Simulation summary

| crystal | space group | case | theory | remark | result | experimental value |
|---|---|---|---|---|---|---|
| Pb2O(CO3) | P212121 | gap: HSE06, wavelength: 589, thickness: 500 | an independent-particle absorption spectrum (r2SCAN+rVV10, shifted to HSE06's gap) | - | calculated offset of the absorption edge above Eg 0.13 eV; RI at 589 nm 2.16; birefringence Δn at 589 nm 0.153 | - |
| BaPt2Al2 | P4/nmm, no. 129 | - | DFT-PBEsol | - | V/N 20.5 Å3/atom | - |
| 2H-CdI2 | - | - | optB86b-vdW | - | magnetic moment 0.00 Bohr magnetons per atom | - |
| ScWTcOs | P4/nmm, no. 129 | - | DFT-r2SCAN | - | electrical resistivity due to phonon scattering at 300 K in the direction of highest conductivity, calculated with r²SCAN 6.95 uOhm cm; maximum-to-minimum directional resistivity ratio from the r²SCAN functional 1.42; Ziman resistivity ρe-ph at T = 77 K (r²SCAN) 1.07 uOhm cm; phonon-limited temperature coefficient of resistivity α (r2SCAN, 300 K) 0.371 % per K; Drude mean free time of electrons at 300 K from the r2SCAN functional 39.8 fs; unscreened plasma frequency ωp from the r²SCAN functional 3.99 eV | - |
| KBaGeP2 | Fmmm, no. 69 | - | DFT-r2SCAN | - | mass density 3.35 g/cc; E_hull (compound itself excluded from the hull) 13 meV/atom; E_coh 3.47 eV/atom | - |
| Pt3In7 | Im-3m, no. 229 | - | DFT-r2SCAN | - | V/N 21.5 Å3/atom | volume = 20.95 Å³/atom (293 K, diffraction) |
| Li3PO2S2 | P21/c | - | DFT-r2SCAN | - | V/N 13.9 Å3/atom | - |
| RbLiSe | P4/nmm, no. 129 | - | DFT-r2SCAN | - | electronic dielectric permittivity εel (r2SCAN meta-GGA) 3.78 | - |
| BaPbSe2 | R-3m, no. 166 | - | r2SCAN+rVV10 | - | me* 0.28 m₀ | - |
| K4Te3 | R-3m, no. 166 | - | r2SCAN+rVV10 | - | mass density 3.02 g/cc; E_hull (compound itself excluded from the hull) 34 meV/atom; E_coh 2.67 eV/atom | - |
| TlIn2Cl3 | Cmcm, no. 63 | - | vdW-DF-cx | - | calculated smallest direct gap 1.52 eV | - |
| SrPt3As | P4mm, no. 99 | - | DFT-PBE | - | mass density 12.52 g/cc; E_hull (compound itself excluded from the hull) 6 meV/atom; E_coh 4.94 eV/atom; total density of states (TDOS) at EF 0.67 per eV per atom | - |
| Li4ZnO3 | I-4m2, no. 119 | - | r2SCAN+rVV10 | - | mass density 3.29 g/cc; E_hull (compound itself excluded from the hull) 46 meV/atom; E_coh 3.98 eV/atom | - |
| ZnGeP2S6 | R3 | - | r2SCAN with independent particles and HSE06's gap, at long wavelengths | - | long-wavelength birefringence in the independent-particle approximation 0.387; long-wavelength refractive index (IPA) 2.61 | - |
| SnWO4 | C2/c, no. 15 | - | DFT-r2SCAN | - | me* 1.13 m₀ | - |
| NaAgF4 | I4/mcm | - | DFT-r2SCAN | - | magnetic moment 0.00 Bohr magnetons per atom | - |
| NaLiS | P4/nmm, no. 129 | temperature: 300, bands: hse06, carriers: holes, doping: 19 | phonons at Γ and the response to a field (r2SCAN) | - | low-frequency dielectric constant used as input to AMSET 8.9; effective POP energy 37 meV | - |
| LiMoCrAl5 | P4/mmm | - | DFT-PBEsol | - | magnetic moment 0.00 Bohr magnetons per atom | - |
| SrNiP | P63/mmc | - | DFT-r2SCAN | - | mass density 4.95 g/cc; E_hull (compound itself excluded from the hull) 52 meV/atom; E_coh 4.23 eV/atom; total density of states (TDOS) at EF 0.56 per eV per atom | - |
| SrICl | Pnma, no. 62 | temperature: 300 | Boltzmann equation in PET-MAD, on a structure that the potential relaxed and DFT didn't | - | average κL at 300 K (MLIP, BTE) 0.94 W/(m·K); phonon thermal conductivity in the direction of highest conductivity at 300 K from Boltzmann transport calculations with an ML potential 1.05 W/(m·K); LTC in the most thermally resistive direction at 300 K from the phonon Boltzmann equation with MLIP force constants 0.87 W/(m·K); highest-to-lowest directional ratio of lattice thermal conductivity κl at 300 K obtained by solving the BTE with a machine learning potential (MLP) 1.21; orientation-averaged phonon thermal conductivity at 300 K excluding phonon-isotope scattering (BTE with MLIP force constants) 0.94 W/(m·K); phonon ⟨Γ/ω⟩ at 300 K (MLIP, BTE) 4.0 % | - |
| ordered SnPBr0.5Cl0.5 | P21, no. 4 | - | r2SCAN+rVV10 | - | magnetic moment 0.00 Bohr magnetons per atom | - |
| MgRhAl | P4/nmm | - | r2SCAN+rVV10 | the magnetic order is undecided | magnetic moment 0.07 Bohr magnetons per atom | - |
| CsTa2HO5 | I41md, no. 109 | - | DFT-HSE06 | - | calculated bandgap 4.71 eV | - |
| Rb2SeCl4 | P4/mmm, no. 123 | - | r2SCAN+rVV10, averaged at 300 K | - | direction-averaged hole mass 2.73 m₀ | - |